| formula | space group | case | method | remark | result | experimental value |
|---|---|---|---|---|---|---|
| LiCu2TaSe4 | P-42m | - | DD-RSH-CAM with spin-orbit coupling | - | calculated band gap 3.1 eV | - |
| hexagonal Ga₂Ce | #191 | - | DFT-r2SCAN | - | largest atomic moment 0.94 μB; magnetisation 0.18 T; size of the spin polarisation at Fermi level 64 %; lead of parallel spins over the best other order 5 meV per magnetic atom | saturation moment per atom = 0.4667 μB |
| tetragonal Bi₂Pd₄Sr | #136 | - | DFT-r2SCAN | - | bulk modulus 91 GPa | - |
| orthorhombic SnAl₂Ti₅ | #69 | (001) face | DFT-r2SCAN | - | surface energy 1.6 J/m2 | - |
| triclinic W₈Lu₇BaO₃₂ | #1 | - | r2SCAN+U | the magnetic order is undecided | largest atomic moment 0.41 μB; magnetisation 0.14 T; lead of parallel spins over the best other order -1 meV per magnetic atom | - |
| Pd5B | P21/c | - | DFT-r2SCAN | - | bulk modulus 173 GPa | - |
| orthorhombic MoBr₂Cl | #59 | - | r2SCAN+U+rVV10 | - | largest atomic moment 2.12 μB; magnetisation 0.00 T; lead of parallel spins over the best other order -133 meV per magnetic atom | - |
| orthorhombic Ni₄Ca₃Ge₄ | #71 | (411) face, no spin | DFT-r2SCAN | - | work function 3.4 eV | - |
| A-site-ordered perovskite Ru₄Cu₃LaO₁₂ | - | neutral point defect V_O | DFT-r2SCAN | - | change of the net moment by a vacancy 0.02 μB | - |
| monoclinic As₂O₃ | #4 | - | r2SCAN+rVV10 | - | volume 16 Å³/atom | As2O3 (P21/c): volume = 15.41 Å³/atom (diffraction) |
| orthorhombic Ni₂FeB | #62 | - | DFT-r2SCAN | - | shear modulus 80 GPa; Young's modulus 214 GPa | - |
| rhombohedral Ca₃SO₆ | #148 | - | DFT-r2SCAN | - | formation energy -2.4 eV/atom | - |